Computed values

NbTaO₅ in I4mm, #107, P = 8 GPa
functional: HSE06@PBE
calculated energy band gap: 3.31 eV

Fe₂BaPSb in I4mm, #107
functional: MACE-MPA-0 (machine-learned potential)
remark: without LO-TO splitting
highest phonon wavenumber at q = 0 (without LO–TO splitting): 357 cm⁻¹

Si₄C₃Ge in P3m1, #156
functional: vdW-DF-cx
mean atomic volume: 13.5 Å³/atom

beta-trisilicon tetranitride, -3% uniaxial strain parallel to [11̄00]
functional: DFT-PBE
calculated energy band gap: 4.08 eV
expt.: unstrained Si3N4 (amorphous): band gap = 5.0 eV (approximate value)

high quartz (silicon dioxide)
functional: PBE+D3(BJ)
remark: doubtful: it includes the strain energy of another functional's geometry
relative total energy (P6422 phase taken as zero): 0.02 meV per atom

PtSSe in P1, #1
functional: DFT (LDA)
remark: doubtful: it includes the strain energy of another functional's geometry
energy relative to the P3m1 ordering: -0.203 meV per atom

Al₂Ta in Fm3̄m, #225
functional: DFT-r2SCAN
electronic density of states near the Fermi level (within about 0.2 eV): 0.950 states/eV per atom
Fermi-surface average of v_F: 3.822 10⁵ m/s

MoBaO₃ in C2/m, #12, with the lattice vectors of BaBiO₃
functional: DFT-PBEsol
remark: doubtful
largest local spin magnetic moment μ_spin: 1.460 μ_B

Co₃SeSn₂S in R3m, #160
functional: SevenNet-l3i5 (machine-learned potential)
remark: without LO-TO splitting
highest phonon wavenumber at q = 0 (without LO–TO splitting): 405 cm⁻¹

1T-HfS2 in P-3m1, +0.8% biaxial strain in the (0001) plane
functional: HSE06@PBE
calculated energy band gap: 1.81 eV
expt.: unstrained HfS2 (P-3m1): band gap = 1.96 eV

Ir₂W₃Ti₃ in Pmm2, #25, biaxial ε_∥ = +1.2%, (001) plane
functional: MACE-MPA-0 (machine-learned potential)
mean atomic volume: 15.5 Å³/atom

VTaO₅ in P2/m, #10, with the lattice vectors of TaNbO₅
functional: DFT (LDA)
calculated direct gap E_g,dir: 1.382 eV

Sn₃C₂Ge in P3m1, #156
functional: PET-OMat-S (machine-learned potential)
lowest optical-branch frequency at the BZ center (negative for an imaginary mode): 50.74 cm⁻¹

CoCrCl₃Br₃ in R3, #146
functional: rev-vdW-DF2
enthalpy of formation: -0.93 eV per atom

AgPdEuAs₂ in P4/nmm, #129
functional: MACE-MPA-0 (machine-learned potential)
enthalpy of formation: -0.68 eV per atom

ZrVMo2 in P2/m
functional: DFT-r2SCAN
remark: without LO-TO splitting
highest phonon wavenumber at q = 0 (without LO–TO splitting): 269 cm⁻¹

zirconium titanate (ZrTiO₄) in Cmmm, #65, biaxial ε_∥ = +3.6%, (001) plane
functional: DFT (LDA)
calculated direct gap E_g,dir: 2.245 eV
expt.: unstrained ZrTiO4 (alloy, Pbcn): band gap = 3.65 eV (diffuse reflectance at room temperature)

SnGe₇ in R3m, #160
functional: MACE-MPA-0 (machine-learned potential)
mean atomic volume: 24.8 Å³/atom

HfSnS2Se2, sheet
functional: HSE03
remark: doubtful: this k-mesh is coarse for a metal
E_vac − E_CBM: 6.09 eV

MoSnS₂Se₂, two-dimensional (2D) nanosheet
functional: HSE03
calculated energy band gap: 0.00 eV

InAuBr₄ in C2/m, #12
functional: PBE+D3(BJ)
remark: without LO-TO splitting
highest phonon wavenumber at q = 0 (without LO–TO splitting): 181 cm⁻¹

Zn₅SSe₄ in R3m, #160, biaxial ε_∥ = +1%, (0001) plane
functional: PET-MAD-S 1.6+D3(BJ) (machine-learned potential)
ΔE vs. the undeformed cell: 1.791 meV per atom
mean biaxial stress (tension positive): 1.315 GPa

Tl₃CdNa₄ in P4̄m2, #115, biaxial ε_∥ = -1%, (100) plane
functional: PET-OMAD-S (machine-learned potential)
mean atomic volume: 24.7 Å³/atom

AlGa₂P₂Sb in Imm2, #44, -2.25% biaxial strain parallel to (001), zero out-of-plane strain
functional: DFT-PBEsol
average distance from each atom to its closest neighbor: 2.388 angstrom
minimum first-shell distance around Ga: 2.353 angstrom
maximum distance from Ga to its first-shell neighbors: 2.545 angstrom